## HfAgGa in P-6m2
HSE06 results
calculated band gap: 0.0 eV

## tetragonal Co2BaN2 in #140
r2SCAN results
wavelength (dip in reflectance): 460 nm
reflectance (dip in reflectance): 41 %

## hexagonal niobium(IV) telluride in #194
r²SCAN+rVV10 results
volume: 28 Å³ per atom
expt.: NbTe2 (C2/m): volume = 26.20 Å³/atom (diffraction)

## Cu6Al5 in Cmmm
r2SCAN results
width of hyperbolic range: 0.00 eV
mean interband ε2 from 800 to 2500 nm: 38

## orthorhombic AlTiHf2 in #51
r2SCAN results
quadrupole coupling size (Al): 6.80 MHz
highest NQR line (Al): 1.98 MHz

## monoclinic AlPt8Fe2 in #12
r2SCAN results
site moments (Fe): 3.42 μB

## rhombohedral Sb2SiTe4 in #166
r²SCAN+rVV10 results
band centre from the valence band top (filled shells, Te 5s): -11.66 eV
electrons per atom (filled shells, Te 5p): 4.2
band centre from the valence band top (filled shells, Te 5p): -3.24 eV

## orthorhombic AgKCs2O2 in #58
r²SCAN with spin–orbit coupling results
valence spin splitting: 0.00 meV
valence spin splitting coefficient α: 0.00 eV Å
conduction spin splitting: 0.00 meV
conduction spin splitting coefficient α: 0.00 eV Å

## orthorhombic Ag2ErDyTe4 in #35
r²SCAN+rVV10 results
mean electron mass: 0.54 electron masses

## monoclinic GaIr2La2 in #15
r2SCAN results
electrons per atom (filled shells, Ga 4s): 1.2
band centre from the Fermi level (filled shells, Ga 4s): -6.82 eV
electrons per atom (filled shells, Ga 4p): 2.1
band centre from the Fermi level (filled shells, Ga 4p): -2.74 eV

## cubic BiIrTi in #216
r2SCAN results
calculated least direct gap slope with log volume: -7.77 eV
hydrostatic bulk modulus: 151 GPa

## cubic AlMgCa3 in #221
r2SCAN results
permittivity at 633 nm (ε1): -5.2
permittivity at 633 nm (ε2): 7.0

## tetragonal AuCu3Ba2As4 in #115
r2SCAN results
volume: 21 Å³ per atom

## orthorhombic LuFeO3 in Pnma
r²SCAN+U results
shear modulus: 91.7 GPa
Young's modulus: 238 GPa
Poisson ratio: 0.30
density: 8.44 g/cm³
hydrostatic bulk modulus: 196 GPa
universal anisotropy index: 0.17
expt.: density = 8.46 g/cm³ (single crystal, X-ray density, X-ray diffraction)

## orthorhombic Zn4ScCa in #47
r2SCAN results
plasma frequency: 4.78 eV
rms Fermi velocity: 5.96 ×10⁵ m/s
resistivity times mean free path: 13.7 ×10⁻¹⁶ Ω m²
lowest plasma frequency: 3.76 eV
highest plasma frequency: 6.15 eV
resistivity times mean free path along best axis: 8.84 ×10⁻¹⁶ Ω m²

## rhombohedral VZr3Se6 in #148
r2SCAN results
elastic constant (C11): 124 GPa
elastic constant (C12): 30.6 GPa
elastic constant (C13): 32.1 GPa
elastic constant (C33): 93.8 GPa
elastic constant (C44): 47.7 GPa
elastic constant (C14): -0.8 GPa

## triclinic C24H22CuN4O4 in #2
r²SCAN+rVV10 results
other spins edge below the valence band top: 0.07 eV
other spins edge above the conduction band bottom: 1.19 eV

## monoclinic CdLiCsBr4 in #11
r²SCAN+rVV10 results
energy of formation: -1.5 eV per atom

## tetragonal SnV in #139
r2SCAN results
elastic constant (C11): 161 GPa
elastic constant (C12): 48.3 GPa
elastic constant (C13): 41.5 GPa
elastic constant (C33): 206 GPa
elastic constant (C44): 54.9 GPa
elastic constant (C66): 59.1 GPa

## Pr(NO3)(OH)2 in P21
r²SCAN+rVV10 results
field gradient Vzz (N): 0.68 ×10²¹ V/m²
field gradient's asymmetry (N): 0.99
quadrupole coupling size (N): 0.337 MHz
highest NQR line (N): 0.337 MHz

## tetragonal Ga2InIr2 in #139
r2SCAN results
mean Bader basin volume (Ir): 21.3 Å³
mean Bader basin volume (In): 16.6 Å³
mean Bader basin volume (Ga): 11.9 Å³

## monoclinic BiTlLiCl5 in #15
r²SCAN+rVV10 results
mean Bader charge (Li): 0.90 e
mean Bader charge (Tl): 0.78 e
mean Bader charge (Bi): 1.78 e
mean Bader charge (Cl): -0.69 e

## trigonal ScNa3Br6 in #163
HSE06 results
calculated least direct gap: 4.81 eV
calculated band gap with spin-orbit coupling: 4.64 eV
calculated least direct gap with spin-orbit coupling: 4.64 eV

## monoclinic MoVGa2O6 in #15
r²SCAN+U results
energy above hull: 92 meV/atom
density: 5.14 g/cm³

## Ti3SiCN in P-3m1
r2SCAN results
quadrupole coupling size (N): 0.116 MHz
highest NQR line (N): 0.087 MHz

## rhombohedral zinc silicofluoride in #148
r2SCAN results
mean electron mass: 0.58 electron masses

## tetragonal inverse spinel magnesium orthostannate
r2SCAN results
electrons per atom (filled shells, Sn 5s): 0.7
band centre from the valence band top (filled shells, Sn 5s): -5.68 eV
electrons per atom (filled shells, Sn 5p): 0.9
band centre from the valence band top (filled shells, Sn 5p): -3.26 eV
electrons per atom (filled shells, O 2p): 5.3
band centre from the valence band top (filled shells, O 2p): -1.65 eV

## Fr6PoO6 in R-3
r²SCAN+rVV10 results
energy above hull: 0.0 meV/atom
density: 8.20 g/cm³
formation energy with spin-orbit coupling: -1.292 eV/atom

## trigonal ZrInTlBr6 in #163
r²SCAN+rVV10 results
calculated band gap: 2.1 eV

## cubic RaAt2 in #225
r²SCAN+rVV10 results
mean Bader charge (Ra): 1.52 e
mean Bader charge (At): -0.76 e

## tetragonal Ru2TiSc in #123
r2SCAN results
electrons per atom (filled shells, Sc 3d): 1.9
band centre from the Fermi level (filled shells, Sc 3d): -2.05 eV
electrons per atom (filled shells, Ti 3d): 2.7
band centre from the Fermi level (filled shells, Ti 3d): -1.97 eV
electrons per atom (filled shells, Ru 4d): 7.5
band centre from the Fermi level (filled shells, Ru 4d): -2.07 eV

## rhombohedral Mg4KAs3 in #166
r²SCAN+rVV10 results
distance to the next valence band: 0.00 eV